At the DFT-r2SCAN level, tetragonal C2CuRb (P42/mmc) shows a cell volume per atom of 25.0 A^3/atom. As measured, it has a volume of 25.13 Å³/atom (diffraction). At the DFT-PBEsol level, orthorhombic Rh2W (Cmcm) shows a cell volume per atom of 14.1 A^3/atom. According to PET-OMat-S (machine-learned potential), CdSnSe (Cmme) has a cell volume per atom of 27.6 A^3/atom. At the DFT (LDA) level, tetragonal CrFeIr6 (P4/mmm) (m/n superlattice, m = 1, n = 1) (remark: doubtful) shows a cell volume per atom of 13.1 A^3/atom. According to SevenNet-l3i5 (machine-learned potential), orthorhombic KNbO3 (potassium niobium oxide) (Amm2) has a cell volume per atom of 13.7 A^3/atom. As measured, it has a volume of 12.94 Å³/atom (diffraction). At the SOGGA level, BaSrFe2Co2P4 (C222) (1 + 1 superlattice) shows a cell volume per atom of 16.3 A^3/atom. At the DFT-PBEsol level, trigonal Ge2Hf3NZr3 (P31m) (m/n superlattice, m = 1, n = 1) shows a cell volume per atom of 19.5 A^3/atom. At the PET-OMat-S (machine-learned potential) level, orthorhombic ordered Y2Al0.5Ga0.5Sn2 (Pmmm) (m/n superlattice, m = 1, n = 1) shows a cell volume per atom of 25.7 A^3/atom. At the PET-OMat-S (machine-learned potential) level, rhombohedral AlCaPdSi (R3m) shows a cell volume per atom of 20.7 A^3/atom. At the DFT-r2SCAN level, monoclinic AgAuIn2 (P21/c) (m/n superlattice, m = 2, n = 2) shows a cell volume per atom of 21.1 A^3/atom. According to DFT-PBEsol, Cr2Co2SiGe (P-3m1) (4 + 4 superlattice) has a cell volume per atom of 11.4 A^3/atom. At the DFT-r2SCAN level, SnGeO4 (Cmmm) shows a cell volume per atom of 10.7 A^3/atom. According to BEEF-vdW, monoclinic S4TaY (P2/m) has a cell volume per atom of 25.1 A^3/atom. At the DFT-r2SCAN level, triclinic ordered CoVSe1.5S1.5 (P-1) (m/n superlattice, m = 2, n = 2) shows a cell volume per atom of 16.4 A^3/atom. At the DFT (LDA) level, tetragonal O8Si2SnZr (I-4) (m/n superlattice, m = 1, n = 1) shows a cell volume per atom of 9.6 A^3/atom. At the WC level, monoclinic BiNb2O8Sb (Cm) (m/n superlattice, m = 1, n = 1) shows a cell volume per atom of 13.6 A^3/atom.